At the hybrid DFT (HSE06) level, CaVHO2 (space group P4/mmm) shows a magnetic moment of 0.00 μB per atom.
At the DFT (r2SCAN) level, Rb8Fe2O7 (space group P21/c) shows a magnetic moment of 0.00 μB per atom.
According to DFT (r2SCAN), LaEuHf3N5 (space group R3m) (remark: the magnetic order is undecided) has a magnetic moment of 0.69 μB per atom.
According to DFT (r2SCAN), Cs2Au2Sb (space group P-3m1) has a formation energy of -0.51 eV per atom.
At the PBEsol, harmonic level, Ba2SbI (space group Fm-3m) shows a lowest optical phonon at Γ (negative if imaginary) by PBEsol of 69 cm⁻¹, a highest phonon at Γ without the LO shift by PBEsol of 87 cm⁻¹, a lowest phonon among the waves that double the cell (negative if imaginary) by PBEsol of 22 cm⁻¹, a most imaginary phonon (negative, or 0 if there is none) by PBEsol of 0 cm⁻¹, a top of the phonon spectrum by PBEsol of 122 cm⁻¹ and a mean phonon frequency by PBEsol of 69 cm⁻¹.
According to DFT (r2SCAN), Sr2EuSbO6 (space group Fm-3m) has a density of 6.12 g/cm³, an energy above competing phases of 68 meV/atom and a cohesive energy of 5.20 eV/atom. Experimentally, Sr2EuSbO6 (tetragonal) has a density of 6.3 g/cm³.
At the Slack's formula on r2SCAN+rVV10's elastic constants level, Li3BaCuSe3 (space group Pmma) shows a lattice thermal conductivity at 300 K by Slack's formula of 2.8 W/(m K).
At the DD-r2SCANH with spin-orbit coupling level, KTaMoO6 (space group R3) shows an excess of the least direct gap over the band gap by DD-r2SCANH of 0.02 eV.
According to DFT-PBE, Ruddlesden-Popper Ba2PbO4 (space group I4/mmm) (compare: elements) has a volume in PBE of 18.28 Å³ per atom and a formation energy in PBE of -1.971 eV per atom. In experiments on it, the volume is 17.53 Å³/atom (diffraction).
According to r2SCAN+U, Cs2FeF7 (space group I4/mmm) has a volume of 18.0 Å³ per atom.
According to DFT-PBE, LiMn6Ga2Ge4 (space group P6/mmm) has a formation energy of -0.12 eV per atom.
According to r2SCAN+D4, AlOSCl5 (space group P21/m) has a volume of 29.5 Å³ per atom.
At the DFT (r2SCAN) level, Fe2GaAl3 (space group P4mm) (nonmagnetic calculation) shows a bulk modulus of 164 GPa.
At the r2SCAN+U level, Li2NiMn2O5 (space group Immm) shows a formation energy of -1.89 eV per atom.
At the DFT (r2SCAN) level, Li4PdPt4O12 (space group C2/c) shows a density of 7.84 g/cm³ and a cohesive energy of 4.31 eV/atom.
According to r2SCAN+U, Ba2CoMnO6 (space group C2/m) has a volume of 12.8 Å³ per atom.
According to DFT (r2SCAN), shandite Rh3Sn2S2 (space group R-3m) has a shear modulus of 55 GPa and a Young's modulus of 143 GPa.
At the hybrid DFT (HSE06) level, RuRhGaGe2 (space group Pcca) shows a calculated band gap of 0.30 eV.
At the HSE06 under pressure (with r2SCAN's cells and pressures) level, CsNaTe (space group P4/nmm) shows a HSE06 gap's slope with the logarithm of the volume of -3.09 eV and a least direct HSE06 gap's slope with the logarithm of the volume of -3.49 eV.
At the r2SCAN+rVV10 level, Ca2Yb2Sb2O (space group I4/mmm) shows a shear modulus of 39 GPa and a Young's modulus of 96 GPa.
At the DFT (r2SCAN) level, Co5Ni3 (space group P4/mmm) shows a formation energy of 0.00 eV per atom.
According to DFT (r2SCAN), potassium hexafluorosilicate (K2SiF6) (space group P-3m1) has a magnetic moment of 0.00 μB per atom.
According to DFT (r2SCAN), Zr2Re3Fe (space group R-3m) has a volume of 16.8 Å³ per atom.
At the r2SCAN+rVV10 level, KCu2Sb2 (space group I4/mmm) shows a density of 5.88 g/cm³, an energy above competing phases of 58 meV/atom, a cohesive energy of 3.13 eV/atom and a states at Fermi level of 0.25 per eV per atom.
According to DFT (r2SCAN), LiMnCrCl6 (space group P312) has a density of 2.81 g/cm³, an energy above competing phases of 26 meV/atom and a cohesive energy of 3.44 eV/atom.
At the r2SCAN+rVV10 level, RbZnAs (space group P63/mmc) shows a shear modulus of 26 GPa and a Young's modulus of 63 GPa.
At the r2SCAN+rVV10 level, K4Zn3Sb3 (space group R3m) shows a formation energy of -0.43 eV per atom.
According to r2SCAN+U, Ni3O3(OH) (space group Imma) has a calculated band gap of 1.07 eV.
At the DFT (r2SCAN) level, CoBeP (space group Pnma) shows a largest atomic moment of 0.27 μB, a magnetisation of 0.09 T, a size of the spin polarisation at Fermi level of 47 % and a lead of parallel spins over the best other order of 10.7 meV per magnetic atom.
At the r2SCAN+D4 level, Zr2NbI6 (space group P-1) shows a volume of 34.4 Å³ per atom.
At the HSEsol level, K2LiInAs2 (space group Ibam) shows a calculated band gap of 1.49 eV.
At the r2SCAN+rVV10 level, Cs2Zn3TeS3 (space group Cm) shows a magnetic moment of 0.00 μB per atom.